{"formula": "ZnS", "sg": "P63mc", "xc": "PBEsol", "remark": "without LO-TO splitting", "top optical phonon [cm⁻¹]": 339, "observed": "ZnS (F-43m): highest zone-centre phonon = 277.5 cm⁻¹ (16 K, Raman scattering)"}
{"formula": "stannite Ag2ZnSiS4", "xc": "PET-OMat-S (machine-learned potential)", "remark": "without LO-TO splitting", "top optical phonon [cm⁻¹]": 487}
{"formula": "Cs2KRbCa4Sb4", "sg": "I4mm", "case": "-0.5% uniaxial strain along [100]", "xc": "r²SCAN", "remark": "without LO-TO splitting", "top optical phonon [cm⁻¹]": 226}
{"formula": "trigonal Mg3Cu2ZnSi2", "sg": "P3m1, #156", "xc": "PET-OMat-S (machine-learned potential)", "remark": "without LO-TO splitting", "top optical phonon [cm⁻¹]": 318}
{"formula": "CuIn2BiSe2", "sg": "I-4m2", "xc": "r²SCAN", "remark": "without LO-TO splitting", "top optical phonon [cm⁻¹]": 196}
{"formula": "Pb4ZnS3Se2", "sg": "I4mm", "xc": "PBEsol", "remark": "without LO-TO splitting", "top optical phonon [cm⁻¹]": 242}
{"formula": "hexagonal NbSiC2", "sg": "P63mc, #186", "xc": "PBEsol", "remark": "without LO-TO splitting", "top optical phonon [cm⁻¹]": 707}
{"formula": "cubic MgO2", "sg": "Pa-3, #205", "case": "(001)-plane biaxial strain: -4.5%", "xc": "r²SCAN", "remark": "without LO-TO splitting", "top optical phonon [cm⁻¹]": 942}
{"formula": "monoclinic Cs2Ac2SeS3", "sg": "Pm, #6", "xc": "r²SCAN", "remark": "without LO-TO splitting", "top optical phonon [cm⁻¹]": 230}
{"formula": "tetragonal YCuGa5", "sg": "P4/mmm, #123", "xc": "PBEsol", "remark": "without LO-TO splitting", "top optical phonon [cm⁻¹]": 228}
{"formula": "monoclinic Ba2InSi3", "sg": "Cm, #8", "xc": "PET-OMat-S (machine-learned potential)", "remark": "without LO-TO splitting", "top optical phonon [cm⁻¹]": 333}
{"formula": "hexagonal PbHgSeTe", "sg": "P-6m2, #187", "case": "lattice parameters set to SnHgSeTe values", "xc": "rVV10", "remark": "without LO-TO splitting", "top optical phonon [cm⁻¹]": 152}
{"formula": "BaScSiF", "sg": "P4/nmm", "case": "-0.75% biaxial strain in the (100) plane", "xc": "MACE-MPA-0 (machine-learned potential)", "remark": "without LO-TO splitting", "top optical phonon [cm⁻¹]": 295}
{"formula": "rhombohedral Ti2AgAl3", "sg": "R-3m, #166", "xc": "SevenNet-0 (machine-learned potential)", "remark": "without LO-TO splitting", "top optical phonon [cm⁻¹]": 529}
{"formula": "Hf3VC4", "sg": "Pmmm", "xc": "PET-OMat-S (machine-learned potential)", "remark": "without LO-TO splitting", "top optical phonon [cm⁻¹]": 712}
{"formula": "monoclinic Sc6As3TeSe2", "sg": "C2/m, #12", "xc": "PBEsol", "remark": "without LO-TO splitting", "top optical phonon [cm⁻¹]": 282}
{"formula": "tetragonal RhNiZn2", "sg": "P4/mmm, #123", "xc": "LDA", "remark": "without LO-TO splitting", "top optical phonon [cm⁻¹]": 292}
{"formula": "hexagonal AgLuZn", "sg": "P-62m, #189", "xc": "HSE06", "remark": "without LO-TO splitting", "top optical phonon [cm⁻¹]": 171}
{"formula": "orthorhombic Rb2PtS2", "sg": "Immm, #71", "case": "lattice parameters set to K2PtS2 values", "xc": "r²SCAN", "remark": "without LO-TO splitting", "top optical phonon [cm⁻¹]": 368}
{"formula": "tetragonal ScZrRh6", "sg": "P4/mmm, #123", "xc": "PBEsol", "remark": "without LO-TO splitting", "top optical phonon [cm⁻¹]": 242}
{"formula": "cubic Ni6BSn2", "sg": "Fm-3m, #225", "xc": "PBEsol", "remark": "without LO-TO splitting", "top optical phonon [cm⁻¹]": 647}
{"formula": "orthorhombic ZrTiCu", "sg": "Imma, #74", "xc": "PET-OMAD-S (machine-learned potential)", "remark": "without LO-TO splitting", "top optical phonon [cm⁻¹]": 280}
{"formula": "tetragonal Ni2PtCo", "sg": "P4/mmm, #123", "xc": "EAM (force field)", "remark": "without LO-TO splitting", "top optical phonon [cm⁻¹]": 285}
{"formula": "TiV2Ru", "sg": "F-43m", "case": "at 9 GPa", "xc": "AM05", "remark": "without LO-TO splitting", "top optical phonon [cm⁻¹]": 310}
{"formula": "monoclinic Zn5S3Te2", "sg": "C2, #5", "case": "uniaxial [010] strain of -1.5%", "xc": "PBEsol", "remark": "without LO-TO splitting", "top optical phonon [cm⁻¹]": 314}
{"formula": "monoclinic ZrSe2Br2", "sg": "C2/m, #12", "case": "(001)-plane biaxial strain: -2.4%", "xc": "rVV10", "remark": "without LO-TO splitting", "top optical phonon [cm⁻¹]": 299}
{"formula": "monoclinic Ag2Zn2TeO6", "sg": "C2/m, #12", "case": "under an applied pressure of 4 GPa", "xc": "PBEsol", "remark": "without LO-TO splitting", "top optical phonon [cm⁻¹]": 637}
{"formula": "trigonal VPtS3Te", "sg": "P3m1, #156", "case": "lattice parameters set to SnPtS3Te values", "xc": "r2SCAN+rVV10", "remark": "without LO-TO splitting", "top optical phonon [cm⁻¹]": 322}
{"formula": "TiRuIrIn", "sg": "F-43m", "xc": "PBEsol", "remark": "without LO-TO splitting", "top optical phonon [cm⁻¹]": 218}
{"formula": "cubic NbO", "sg": "Pm-3m, #221", "case": "uniaxial [111] strain of +1%", "xc": "HSE06", "remark": "without LO-TO splitting", "top optical phonon [cm⁻¹]": 506}
{"formula": "monoclinic K2AsBr5", "sg": "C2, #5", "xc": "PBEsol", "remark": "without LO-TO splitting", "top optical phonon [cm⁻¹]": 230}
{"formula": "tetragonal NbIrCo2", "sg": "P4/mmm, #123", "xc": "LDA", "remark": "without LO-TO splitting", "top optical phonon [cm⁻¹]": 242}